DFT results

Calculations on Sr3SnSeS3 [Cm] with r²SCAN yield a cell volume per atom of 28.3 Å3/atom.
With r²SCAN, we obtain for triclinic Y8AlSi2O16(AsO4) [P1, No. 1] an incompressibility of 139 GPa.
Calculations on tetragonal Au7Cd [I4/mmm, No. 139] with r²SCAN yield a crystallographic density D_x of 17.43 g/cc, a decomposition energy ΔE_d (compound minus competing phases) of -2 meV atom⁻¹, a cohesive energy (E_coh) of 3.21 eV per atom and a N(E_F) of 0.28 per eV per atom.
With r²SCAN, we obtain for tetragonal Pa3Si5Se2 [I4/mmm, No. 139] a cell volume per atom of 19.8 Å3/atom.
With HSE06, we obtain for wurtzite-stannite Cu2ZnGeS4 a cell volume per atom of 18.9 Å3/atom.
Calculations on tetragonal ZnAl2S4 [I-4, No. 82] with r2SCAN, averaged at 300 K, over all directions yield an average effective mass of holes of 1.96 m₀.
Calculations on calcium-ferrite-type CaGa2O4 [Pnma] with HSE06 yield a cell volume per atom of 10.3 Å3/atom. In the lab, CaGa2O4 (P21/c) shows a volume of 13.29 Å³/atom (diffraction).
Calculations on monoclinic Ir2BeSi [P21, No. 4] with r²SCAN yield a crystallographic density D_x of 14.11 g/cc, a decomposition energy ΔE_d (compound minus competing phases) of 145 meV atom⁻¹, a cohesive energy (E_coh) of 6.28 eV per atom and a N(E_F) of 0.27 per eV per atom.
With r²SCAN, we obtain for the (10-10) facet of hexagonal Ta3VN4 [P-6m2, No. 187] a surface energy of 2.82 J/m².
Calculations on orthorhombic N2O [Pnma, No. 62] with an optimally tuned hybrid yield a calculated energy gap of 10.95 eV.
Calculations on Co4Ni15Zn [P4/mmm] with r²SCAN yield a magnetic moment of 0.90 μ_B/atom.
Calculations on the (10-11) facet of hexagonal YAl3C3 [P63/mmc, No. 194] with r2SCAN+rVV10 (remark: may be polar) yield a surface energy of 2.26 J/m².
With r²SCAN, we obtain for the (11-2) facet of monoclinic CuCdGaS3 [Cm, No. 8] a surface energy of 0.54 J/m².
Calculations on orthorhombic Fe5Al6 [Immm, No. 71] with r²SCAN yield a largest site-resolved magnetic moment of 2.47 μ_B, a J_s of 0.00 T, an abs(P(E_F)) of 0.00 % and a min(E_non-FM) − E_FM of -17 meV per magnetic atom.
With learned potential, on a structure that it relaxed and DFT didn't, we obtain for the (101) facet of orthorhombic CaMgPd [Pnma, No. 62] a hydrogen adsorption energy predicted by a machine-learning interatomic potential on a structure optimised by the potential rather than by DFT of -0.44 eV, a CO adsorption energy E_ads by machine-learned force field (MLFF-optimised geometry, not re-optimised with DFT) of -0.74 eV and a MLIP-predicted ΔE_H* − ΔE_CO* on a structure relaxed with the MLIP only of 0.30 eV.
With r²SCAN, we obtain for the (110) facet of B2 RhAl [Pm-3m, No. 221] a workfunction of 4.93 eV.
Calculations on cubic Ag3NbS4 [P-43m, No. 215] with r2SCAN+rVV10 yield a magnetic moment of 0.00 μ_B/atom.
With r²SCAN, we obtain for cubic La4Mg6IrSn6 [Im-3m, No. 229] a formation energy of -0.56 eV per atom.
With r²SCAN, we obtain for the (101) facet of monoclinic TlAg47S24 [Pm, No. 6] a surface energy of 0.26 J/m².
With a search for hops corrected in HSE06 (with a learned potential, which alone relaxed some or all structures), we obtain for monoclinic NaHoP4O12 [P21/c, No. 14] an E_m (H_i, 3D, HSE06) of 0.89 eV.
With r²SCAN, we obtain for monoclinic NaSrGaO3 [Cc, No. 9] a crystallographic density D_x of 4.07 g/cc, a decomposition energy ΔE_d (compound minus competing phases) of 30 meV atom⁻¹ and a cohesive energy (E_coh) of 4.71 eV per atom.
Calculations on monoclinic ordered Ga1.5Al0.5O3 [P21/m, No. 11] with r²SCAN yield a shear elastic modulus of 86 GPa and a modulus of elasticity of 223 GPa.
Calculations on the (11-21) surface of Fe2P [P-62m] with RPBE yield a RPBE-calculated nitrogen adsorption energy ΔE_N* of -0.57 eV.
Calculations on MgB2C2 [Pbcn] with r²SCAN yield a magnetic moment of 0.00 μ_B/atom.
Calculations on Fe2ReIn [Cmcm] with r²SCAN yield an elongation ratio of the Wulff shape of 1, an equilibrium crystal shape (ECS) flatness of 5.87, a Wulff area ratio A_{hkl}/A_total for the dominant form of 76 %, an average surface energy γ_avg of the Wulff particle of 0.68 J/m², a 5 nm particle formation energy of 0.191 eV per atom and a Wulff crystal sphericity of 0.57.
Calculations on V3(PO4)2 [Cmce] with HSE06 yield a formation energy of -2.50 eV per atom.
With r²SCAN, we obtain for monoclinic Zr32N43 [C2/m, No. 12] a formation energy of -1.76 eV per atom.
With r2SCAN+rVV10, we obtain for chalcopyrite LiGaTe2 a hydrogenic donor binding energy of 118.5 meV, a hydrogenic donor radius of 6.7 Å and a static relative permittivity ε_r screening a point charge of 9.0.
With r²SCAN, we obtain for rhombohedral ordered Zn2In0.75Ga1.25O5 [R3m, No. 160] a crystallographic density D_x of 6.13 g/cc, a decomposition energy ΔE_d (compound minus competing phases) of 40 meV atom⁻¹ and a cohesive energy (E_coh) of 4.32 eV per atom.
With r²SCAN, we obtain for tetragonal PaGeTe [I4/mmm, No. 139] a formation energy of -0.84 eV per atom.
With r2SCAN+rVV10, we obtain for orthorhombic Ca2BeP2 [Ibam, No. 72] a magnetic moment of 0.00 μ_B/atom.
With r2SCAN+rVV10, we obtain for monoclinic GdBi5MnGe5Te15 [Cm, No. 8] a cell volume per atom of 31.2 Å3/atom.